DFT results

We ran r2SCAN+rVV10 on C22H28CuN2O10 (space group P-1) and found that its site moments (Cu) is 0.68 μB.

We ran r²SCAN on Y4ZrCu5 (space group P4/mmm) and found that its site moments (Zr) is 0.25 μB.

We ran r2SCAN+U+rVV10 on Rb3CrCl7 (space group P4/mbm) and found that its site moments (Cr) is 2.43 μB.

When K2Ni(SeO4)2·6H2O (space group P21/c) is calculated with r2SCAN+U, the site moments (Ni) is 1.73 μB.

We ran r2SCAN+rVV10 on Sr4P (space group Fdd2) and found that its site moments (P) is 0.04 μB.

When KLiMnBr6 (space group P312) is calculated with r2SCAN+U+rVV10, the site moments (Mn) is 3.57 μB and the site moments (Br) is -0.09 μB.

When NbMn4Ni15 (space group P4/mmm) is calculated with r²SCAN, the site moments (Nb) is -0.07 μB.

We ran r²SCAN on Y2FeIrSi2 (space group P-4m2) and found that its site moments (Y) is 0.03 μB.

When Fr2RbCmF6 (space group Fm-3m) is calculated with r²SCAN, the site moments (Cm) is 6.34 μB.

When TlCoTc2O8 (space group C2/m) is calculated with r2SCAN+U, the site moments (Co) is 2.46 μB and the site moments (Tc) is -0.17 μB.

We ran r²SCAN on MoMnGaC (space group P63mc) and found that its site moments (Mo) is -0.13 μB, its site moments (Mn) is 2.31 μB, its site moments (Ga) is -0.06 μB and its site moments (C) is -0.12 μB.

We ran r²SCAN on Ba2MnS3F2 (space group Pnma) and found that its site moments (Mn) is 2.78 μB.

When NiMn5O12 (space group C2/m) is calculated with r2SCAN+U+rVV10, the site moments (Ni) is 0.22 μB.

When Lu2Ir2O7 pyrochlore is calculated with r²SCAN, the site moments (Ir) is 0.50 μB. Measurements on it find an ordered moment of 0.45 μB (pyrochlore, for Ir, neutron powder diffraction).

We ran r²SCAN on Rb2NaRuF6 (space group Fm-3m) and found that its site moments (F) is 0.00 μB.

When Am2AtBr3 (space group P63mc) is calculated with r2SCAN+rVV10, the site moments (At) is -0.04 μB.

We ran r²SCAN on Ba6Ag3Zn (space group P21/m) and found that its site moments (Zn) is -0.07 μB.

When NaEuGdH6 (space group P3) is calculated with r²SCAN, the site moments (Eu) is 6.59 μB and the site moments (Gd) is 6.88 μB.

When C14H18CuMo4N10O13 (space group P-1) is calculated with r2SCAN+rVV10, the site moments (Cu) is 0.69 μB.

When La8SiBi5 (space group I-4) is calculated with r2SCAN+rVV10, the site moments (Si) is -0.05 μB.

When ordered Zr1.5Ti0.5Cu (space group P4/mmm) is calculated with r²SCAN, the site moments (Cu) is 0.06 μB.

We ran r²SCAN on Ni8Pt (space group I4/mmm) and found that its site moments (Pt) is 0.33 μB.

When Rb2U2NpS6 (space group C2/m) is calculated with r2SCAN+rVV10, the site moments (U) is 2.29 μB and the site moments (Np) is 3.58 μB.

When C24H26Cl2CoN4O16 (space group P-1) is calculated with r2SCAN+rVV10, the site moments (Co) is 2.57 μB.